Computed values

Hf4GaGe in P4/mcc, spin-orbit: if heavy by the Boltzmann equation for a metal (on r2SCAN's electron-phonon coupling, with PBEsol's spin-orbit correction) => r2SCAN electron-phonon resistivity at 300 K, SOC-corrected where applicable 33.28 micro-ohm cm, ρph(300 K) along the most conductive axis 21.15 micro-ohm cm, ratio of the largest to the smallest principal resistivity 2.21, electronic mean free path ℓ at T = 300 K from r²SCAN, with any spin–orbit coupling correction included 5.6 nm, r2SCAN Drude scattering time τ of electrons at 300 K, including any SOC correction 12.0 fs, r2SCAN resistivity of a square wire of width 8 nm at 300 K, including any spin-orbit correction 29.0 micro-ohm cm
NiPdSi2 in Pmc21, (011) facet, spin-paired calculation by r2SCAN+rVV10 => E_surf 1.91 J m⁻²
cubic GeTe by r2SCAN+rVV10 => shear modulus 48 GPa, elastic modulus (E) 110 GPa; vs measured: GeTe (R3m): shear modulus = 20 GPa (resonant ultrasound spectroscopy at room temperature), Young's modulus = 50.9 GPa (resonant ultrasound spectroscopy at room temperature)
Mg3InN in Pm-3m by r²SCAN => bulk modulus B 77 GPa
Mg3ZnS4 in P-43m by HSE06 => maximum directional lattice thermal conductivity κ_lat at T = 300 K (BTE with HSE06 force constants) 17.81 W/mK
jadeite (NaAlSi2O6) in C2/c by Boltzmann equation in r2SCAN => off-diagonal share of the lattice thermal conductivity at 300 K from r2SCAN Boltzmann transport 6.00 %, κph anisotropy ratio (max/min, 300 K, r2SCAN-BTE) 1.49, lattice thermal conductivity along the least conductive direction at 300 K (BTE, r2SCAN) 8.26 W/mK, r2SCAN average phonon linewidth-to-frequency ratio at 300 K 1.3 %, average κL (r2SCAN, 300 K) 9.62 W/mK; vs measured: thermal conductivity = 5.62 W/(m K) (jadeite, 298 K)
Hf2(CN2)N2 in P-3m1 by HSE06 => theoretical Eg 3.56 eV
LiAcBi in P-6m2, (30-31) facet by PBEsol => E_surf 0.77 J m⁻²
SmIO5 in C2/c by r2SCAN+rVV10 => formation energy from the elements -1.62 eV/atom
ThSiO4 in I41/amd by HSE06 => theoretical Eg 6.92 eV
Tm3MgRh4 in R-3m by r²SCAN => formation energy from the elements -0.94 eV/atom
pyrochlore La2Hf2O7 in Fd-3m by HSEsol => total magnetic moment per atom 0.00 Bohr magnetons per atom
ZnInAlO4 in Cmcm by fully quasi-harmonic phonons in HSE06 (with r2SCAN's k-mesh correction) => mean linear thermal expansivity at T = 300 K from fully quasi-harmonic HSE06 phonons 5.0 ppm/K
Zr3AuS in Cmcm, (023) surface by r²SCAN => E_surf 1.50 J m⁻²
La2Pd4GaGe3 in P-4m2 by r²SCAN => formation energy from the elements -0.90 eV/atom
ErNi2Si2 in I4/mmm, (112) facet, spin-paired calculation by r²SCAN => workfunction 4.39 eV